Computed values

A sheet of TaTe2 [P63mc] (1 layer) was studied in DFT (LDA), where its workfunction equals 5.14 eV.
Within DFT-PBEsol, a neutral missing Hf atom in a sheet of HfNI (biaxial strain ε∥ = -2%, cell size 24 atoms) (remark: doubtful) is found to have a workfunction of 5.56 eV.
Experimentally, NiAl (CsCl structure (B2), Pm-3m) has a work function of 4.81 eV ((110) face, photoemission low-energy cutoff). Within DFT-PBEsol, the (101) facet of B2 NiAl (12.2 Å thick) is found to have a workfunction of 4.86 eV.
The (001) facet of Nb2W [Fmmm] (20.6 Å thick) was studied in DFT-PBE, where its workfunction equals 4.49 eV.
Within DFT-PBE, a (001) film of FeCoNi (about 12 Å thick (on the ordered crystal's own axes), with Mo for the outermost Fe) is found to have a workfunction of 4.90 eV.
Within DFT (LDA), the (010) facet of Fe3Al2Si3 [P-1] (11.8 Å thick) is found to have a workfunction of 4.86 eV.
Within DFT (LDA), the (001) surface of rock-salt YS [Fm-3m] (5.5 Å film) is found to have a workfunction of 3.00 eV.
Within DFT-PBEsol, the (110) surface of HfZrNbN3 [I4mm] (4.5 Å film) is found to have a workfunction of 2.95 eV.
Within WC, the (11-20) facet of NbVN2 [P3m1] (9.2 Å thick) is found to have a workfunction of 3.67 eV.
Within DFT-PBEsol, the (0001) facet of Fe3Sn [P63/mmc] (4.3 Å thick) is found to have a workfunction of 4.60 eV.
The (11-20) facet of Ni2SeS [P-6m2] (5.4 Å thick) was studied in DFT-PBE, where its workfunction equals 5.01 eV.
Within rev-vdW-DF2, a sheet of NbSTe [R3m] (4 layers) (remark: doubtful) is found to have a workfunction of 5.10 eV.